DFT results

When orthorhombic Ru₃Al₂Si₄ in Cmcm is calculated with DFT-r2SCAN, the cell volume per atom is 14.0 Å³/atom. We ran r2SCAN+rVV10 on orthorhombic calcium stannate and found that its cell volume per atom is 12.3 Å³/atom. When it is measured, the volume is 12.42 Å³/atom (diffraction).